compound, symmetry, system, method, remark, result, measured
PtSnMoS6, P3m1, -, HSE06, doubtful: it includes the strain energy of another functional's geometry, heat of formation -0.39 eV per atom, -
Pd2Si, P-62m, ε_biax = +1% in the (10-10) plane, mBEEF, -, DOS near EF (about ±0.2 eV) 0.204 states/eV per atom, -
KZrS2, R-3m, -, PET-OMAD-S (machine-learned potential), -, GH 35.50 GPa; Hill-averaged Young's modulus 89.17 GPa; C11 113.8 GPa; C12 31.52 GPa; C13 39.51 GPa; C33 99.78 GPa, -
Ca3RhCu, P21/m, -, r2SCAN, -, avg. NN distance at the Rh site (8 neighbors) 3.036 Å, -
Nb3MoRu2, P4/mmm, uniaxially strained by +0.75% along [001], revTPSS, "doubtful: the k-mesh, or the interpolation on it, may be too coarse", DOS near EF (about ±0.2 eV) 0.770 states/eV per atom, -
ZrTiO4, Pmmm, -, PBEsol, -, volume 11.6 Å³ per atom, -
PtAuAg2, R-3m, -, PBEsol, -, volume 16.2 Å³ per atom, -
TiNiSn, F-43m, same cell size and shape as ZrNiSn, SevenNet-0 (machine-learned potential), -, GH 22.66 GPa; Hill-averaged Young's modulus 61.59 GPa; C11 105.0 GPa; C12 56.68 GPa; C44 21.71 GPa; Poisson's ratio (Hill) 0.359, "unstrained TiNiSn (half-Heusler, F-43m): shear modulus 67.5 GPa (isotropic polycrystal, printed as c44, RUS), Young's modulus 171.6 GPa (polycrystal, hot-pressed, RUS), Poisson's ratio 0.271 (polycrystal, RUS)"
Hf3SnO2, C2/m, -, PBEsol, -, incompressibility 156 GPa, -
CdGeP2 chalcopyrite, -, -, HSEsol, -, calculated minimum direct band gap 1.601 eV, band gap 1.8 eV
LiAgSc2Se4, I-4, -, PBEsol, -, effective mass of electrons 1.06 m_e, -
InAlPAs, P3m1, -, PBEsol, -, harmonic average of the effective mass of holes over crystal directions 0.226 m_e; GH 34.19 GPa; Hill-averaged Young's modulus 88.08 GPa; C11 119.1 GPa; C12 49.72 GPa, -
WB2, R-3m, -, HSE03, -, incompressibility 331 GPa, "WB2 (P63/mmc): bulk modulus 349 GPa (powder, ultrasonic)"
Ni3Ag6Sn2Bi, P3m1, -, HSE06, -, volume 17.5 Å³ per atom, -
ZnHF, Pmn21, same cell size and shape as MgHF, evGW0@PBEsol, -, calculated VBM–CBM gap 3.84 eV, -
Gd2Rh3Al, R-3m, -, r2SCAN, -, DOS near EF (about ±0.2 eV) 0.419 states/eV per atom; spin polarisation of the electronic states near the Fermi level 12.00 %; largest single-site spin moment (m_max) 7.126 μ_B, -
Sn2VMo2S10, P-3m1, -, TM, -, magnetic moment 0.07 μ_B/atom, -
PtTi4Al5, P4/m, -1.2% uniaxial strain along [001], HSE06, -, calculated VBM–CBM gap 0.00 eV, -
Mn3Cu11, C2/m, -, PBEsol, -, crystallographic density Dx 8.713 g/cc; mean nearest-neighbour distance 2.537 Å; unit-cell edge length a 8.123 Å; b-axis length 3.572 Å; unit-cell parameter c 11.46 Å; lattice parameter β (conventional cell) 97.83 °, -
Fe5Ge, P-3m1, ferromagnetic order, r2SCAN, -, magnetic moment 2.16 μ_B/atom, -
C7H7ClO4, P-1, +4.5% biaxial strain in the (010) plane, r2SCAN+D3(BJ), -, volume 10.5 Å³ per atom, "unstrained C7H7ClO4 (P-1): volume 10.36 Å³/atom (120 K, diffraction)"
AuCl3, P21/c, [001]–[010] shear strain: +4.5%, PET-OMAD-S+D3(BJ) (machine-learned potential), -, strain energy 1.948 meV per atom; shear stress σs 0.599 GPa, -
FeIn2SnO6, R-3, ferromagnetic order, HSE06, -, magnetic moment 0.40 μ_B/atom, -
Nb2Pb, I4/mmm, -, PET-MAD-S 1.6 (machine-learned potential), -, GH 58.94 GPa; Hill-averaged Young's modulus 153.5 GPa; C11 203.6 GPa; C12 113.5 GPa; C13 83.76 GPa; C33 199.5 GPa, -
C16H6N4O4, P21, -, HSE06+D3(BJ), -, min. optical phonon freq. at Γ (imag. as negative) 23.21 cm-1, -
Hf2SnGeO8, I-4m2, +0.75% shear strain between [110] and [001], vdW-DF2, doubtful, harmonic average of the effective mass of holes over crystal directions 1.629 m_e, -
SnGeSi6, I-4, "(100) plane strained biaxially by +2.4%, remaining dimensions unchanged", HSE06, -, calculated VBM–CBM gap 0.96 eV, -
Ga6AsP5, C222, -, HSE06, -, calculated minimum direct band gap 2.208 eV, -
Sn4Pb2STe5, P3m1, -3% uniaxial strain along [11-20], HSE06, -, calculated minimum direct band gap 0.592 eV, -
O, I4/mmm, "at 4 GPa, started as I4/mmm", rev-vdW-DF2, -, volume 9.7 Å³ per atom, -
Ag2CuAsO4, P1, -, r2SCAN, -, volume 13.5 Å³ per atom, -
In2BiSe, P4/mmm, -, GAM, -, heat of formation 0.01 eV per atom, -